NaLiTaNbO6 (R3) by DFT (PBEsol) → elastic stiffness c44 22.21 GPa, ω_max(Γ) of the simulation cell 785.8 cm⁻¹, alloy formation enthalpy from the R3 parent compounds NaLiNb₂O₆ and NaLiTa₂O₆ 1.171 meV/atom, Voigt-Reuss-Hill Poisson ratio ν_VRH 0.302, longitudinal sound velocity vl (polycrystalline) 4.929 km/s, polycrystalline transverse sound velocity 2.623 km/s
barium zirconium oxide (BaZrO₃) (I4/mcm), (100) surface plane, 6.0 Å film by MACE-MPA-0+D3(BJ) (machine-learned potential) → E_surf 1.18 J/m^2
BiSbTe₃ (R3m), sheet, 1 layer by PBE+D3 → valence band maximum below the vacuum level 5.08 eV
In3Al2P5 (R3m) by DFT (PBE) → theoretical minimum direct band gap 1.059 eV [measured: In3Al2P5 (alloy, P63mc): band gap 2.23 eV (nanostructure, 300 K, photoluminescence)]
In₃PAs₂ (I4̄m2), Asᵢ⁰, under -1.5% of biaxial strain in the (001) plane, 30-atom cell, from the pure elements by DFT (PBEsol) → E_f 2.64 eV
B4 ZnO, (101̄0) surface plane, 5.6 Å film by PBE+D3(BJ)+U → valence band maximum below the vacuum level 6.24 eV [measured: ionisation energy 8 eV ((10-10) face)]
Ge₃Si (C2/m), (100) surface plane, 6.5 Å film, hydrogen-capped by DFT (PBEsol) → theoretical electronic band gap 1.02 eV
AlInPSb (Pmm2) by PET-MAD-S 1.6 (machine-learned potential) → average volume per atom 27.2 Å³/atom
Cs2CdCl3F (I4mm) by DFT-LDA (remark: doubtful: it includes the strain energy of another functional's geometry) → ΔEf -1.95 eV per atom
ZrCuSiP (P4/nmm) by DFT (PBE) → density of states N(E) averaged over approximately EF ± 0.4 eV 0.167 states/eV per atom
Be₄Te₃Se (P4̄3m) by PET-MAD-S 1.6 (machine-learned potential) → alloy formation enthalpy from the F4̄3m parent compounds BeTe and BeSe 25.29 meV/atom
W₂MoGe₂Si₄ (Imm2) by DFT (PBEsol) → density of states N(E) averaged over approximately EF ± 0.4 eV 0.168 states/eV per atom
Al₃In₃P₄As₂ (Cm) by DFT (PBEsol) → direction-averaged hole mass mh (harmonic mean) 0.252 m_0, alloy formation enthalpy from the Cm parent compounds In₃P₂As and Al₃P₂As 13.72 meV/atom
LaP₃O₉ (C222₁) by PBEsol+D3 (remark: doubtful: it includes the strain energy of another functional's geometry) → ΔEf -2.56 eV per atom
D023 ZrAl₃ by DFT (PBEsol) → average volume per atom 17.1 Å³/atom [measured: volume 17.26 Å³/atom (diffraction)]
Si₂GeSn (R3m), (112̄0) surface plane, 6.1 Å film, hydrogen-capped by DFT (PBEsol) → film thickness t between the outermost non-hydrogen atom centers 4.213 angstrom, closest contact distance among atoms other than hydrogen 2.395 angstrom
magnesium zinc oxide (MgZnO₂) (Cm), Vac_Zn⁰, under +3% of biaxial strain in the (11-20) plane, 32-atom cell by DFT (PBEsol) → total magnetic moment per cell 2 μ_B, maximum spin magnetic moment on a single atom 0.253 μ_B
hafnium tin selenide (HfSnSe₄) (Imma) by DFT (PBE) → density of states N(E) averaged over approximately EF ± 0.4 eV 0.255 states/eV per atom
iridium nickel silicide (IrNiSi₂) (Pmm2) by DFT (PBEsol) → lattice parameter along the a axis 2.906 angstrom, unit-cell parameter b 3.470 angstrom, length of lattice vector c 4.933 angstrom
InAlN2 (Cm), neutral In interstitial, 36-atom cell by DFT (PBE) → largest atomic shift in the host crystal 1.283 angstrom
SnCdSSe (R3m), sheet, 3 layers by HSE06@PBE → theoretical electronic band gap 1.11 eV
TiSi2O6 (C222), Ga substituting for Ti, 1 in 4 by DFT (PBE) → total magnetic moment per cell 1 μ_B, maximum spin magnetic moment on a single atom 0.112 μ_B
Co₃Cu intermetallic (C2/m) by DFT-LDA → magnetic moment per atom 1.12 Bohr magnetons per atom
marcasite NaO₂, (010) surface plane, 5.6 Å film by r2SCAN meta-GGA → density of states N(E) averaged over approximately EF ± 0.2 eV 1.030 states/eV per atom